{"compound": "thorium tungsten oxide (ThW2O8)", "space_group": "#87", "method": "r2SCAN", "CBM effective mass [m₀]": 1.65}
{"compound": "thallium titanium oxide (Tl2Ti2O7)", "space_group": "#227", "method": "r2SCAN+rVV10", "crystal density [g/cc]": 7.93, "E_compound − E_competing phases [meV per atom]": 79, "cohesive energy [eV per atom]": 5.30}
{"compound": "NiBe2 intermetallic", "space_group": "#139", "system": "(001) surface plane, no spin", "method": "PBE", "surface energy σ [J/m²]": 1.65}
{"compound": "GaSe, doped with 10^17.75 cm⁻³ Cd, grown at 900 °C with anion share 1", "method": "VASP (PBEsol with hybrid band edges)", "log10 of the free hole concentration p in cm⁻³": 16.46, "acceptor level measured from the valence-band edge [eV]": 0.177, "chemical-potential supersaturation [eV]": -0.0853}
{"compound": "xenotime YPO4", "method": "GW (G₀W₀@r2SCAN)", "computed band-gap energy [eV]": 9.26, "experimental value": "optical gap = 8.55 eV (powder, 7 K, exciton peak in VUV luminescence excitation spectrum)"}
{"compound": "Si: silicon with 3 Si removed, in charge state −2, structure d870f7", "method": "Our DFT code (PBEsol)", "energy difference ΔE with respect to the starting configuration [eV]": -1.09}
{"compound": "strontium tin sulfide (SrSn3S4)", "space_group": "#8", "method": "an optimally tuned hybrid with spin-orbit coupling", "computed band-gap energy [eV]": 1.82}
{"compound": "LaRh3Be intermetallic", "space_group": "#221", "method": "r2SCAN", "remark": "the magnetic order is undecided", "maximum local magnetic moment [Bohr magnetons]": 0.16, "magnetization [T]": 0.07, "Fermi-level spin polarization magnitude [%]": 18, "energy change from FM to the most stable non-FM ordering [meV per magnetic atom]": 1}
{"compound": "LaInI", "space_group": "P-3m1", "method": "vdW-DF-cx", "crystal density [g/cc]": 5.91, "E_compound − E_competing phases [meV per atom]": 6, "density of states at the Fermi level [per eV per atom]": 0.07}
{"compound": "rhombohedral SrUO4", "system": "(01-12) surface plane", "method": "r2SCAN+rVV10", "E_vac − E_VBM [eV]": 6.31}
{"compound": "chalcostibite-type CuSbSe2", "method": "r2SCAN+rVV10", "computed minimum direct energy gap [eV]": 0.81}
{"compound": "WSe2, doped with 10^20.6 cm⁻³ Nb, grown at 1000 °C with anion share 0.75", "method": "HSE06 defect energies with mass action", "log10 of the free hole concentration p in cm⁻³": 20.60, "chemical-potential supersaturation [eV]": -0.230}